Calculated properties

the post-perovskite calcium stannate (130) surface (CaO termination above 2 O, from the bulk band edges) was studied in DFT-HSE06, where its VBM depth below vacuum equals 6.10 eV. Experimentally, CaSnO3 (Pnma) has an ionisation energy of 8.207 eV (film, 17 nm, in situ UPS).
The (110) surface of CaMnP2O7 [P-1] (ending in 2 O over Mn, from the bulk band edges) was studied in r²SCAN+U, where its VBM depth below vacuum equals 6.96 eV.
Within r²SCAN+rVV10, the cesium tin(IV) iodide double perovskite (331) surface (CsI$_{3}$ termination above Sn, from the bulk band edges) is found to have a VBM depth below vacuum of 5.70 eV. As measured, Cs2SnI6 (Fm-3m) has an ionisation energy of 5.94 eV (powder, 300 K, UPS).
Within r²SCAN+rVV10, the C$_{7}$H$_{5}$LaO$_{7}$S (1$\bar{1}$0) surface [P$\bar{1}$, triclinic] (2 H (out of 3 H) termination above H (out of 3 H) and CHO$_{2}$, from the bulk band edges) is found to have a VBM depth below vacuum of 6.07 eV.
The (100) surface of Ba3GeO5 [P4/ncc] (ending in Ba over O, from the bulk band edges) was studied in DFT-r2SCAN, where its VBM depth below vacuum equals 3.34 eV.
Within DFT-HSE06, the Ag2 Ba1 S4 Ti1 (010) surface [I222, orthorhombic] (2 S termination above BaAg$_{2}$Ti, from the bulk band edges) is found to have a VBM depth below vacuum of 5.49 eV.
the CBTS (10$\bar{1}$0) surface [P3$_{1}$21, trigonal] (S termination above Sn, S and Cu, from the bulk band edges) was studied in DFT-HSE06, where its VBM depth below vacuum equals 5.04 eV.
Within DFT-HSE06, the Ir3 Si7 (211) surface [Im$\bar{3}$m, cubic] (4 Si termination above 2 Si, from the bulk band edges) is found to have a VBM depth below vacuum of 5.10 eV.
the Ba2 Mn1 O6 Te1 (111) surface [Fm$\bar{3}$m, cubic] (half a layer of Mn termination above BaO$_{3}$, from the bulk band edges) was studied in r²SCAN+U, where its VBM depth below vacuum equals 3.42 eV.
Within DFT-r2SCAN, the F4 Na2 Pd1 (001) surface [P2$_{1}$/c, monoclinic] (F termination above Na, from the bulk band edges) is found to have a VBM depth below vacuum of 5.24 eV.
The (100) surface of AgFeV2O7 [P-1] (ending in O over O and AgFe, from the bulk band edges) was studied in r²SCAN+U, where its VBM depth below vacuum equals 6.93 eV.
Within r²SCAN+U, the nickel niobate (001) surface [P4$_{2}$/mnm, tetragonal] (half a layer of NiO$_{2}$ termination above NbO$_{2}$, from the bulk band edges) is found to have a VBM depth below vacuum of 6.37 eV.
Within DFT-HSE06, the (010) surface of UO2(IO3)2 [P21/c] (ending in O over I, from the bulk band edges) is found to have a VBM depth below vacuum of 8.80 eV.
The (101) surface of Rb2PdH4 [P42/mnm] (ending in Rb over 2 H, from the bulk band edges) was studied in DFT-r2SCAN, where its VBM depth below vacuum equals 4.29 eV.
Within DFT-r2SCAN, the Mo1 O6 Ta2 (110) surface [C2/m, monoclinic] (O termination above O and Ta, from the bulk band edges) is found to have a VBM depth below vacuum of 4.11 eV.
Within DFT-HSE06, the Ca1 F7 Nb1 (010) surface [P2$_{1}$/m, monoclinic] (F termination above F and CaNbF$_{3}$, from the bulk band edges) is found to have a VBM depth below vacuum of 11.27 eV.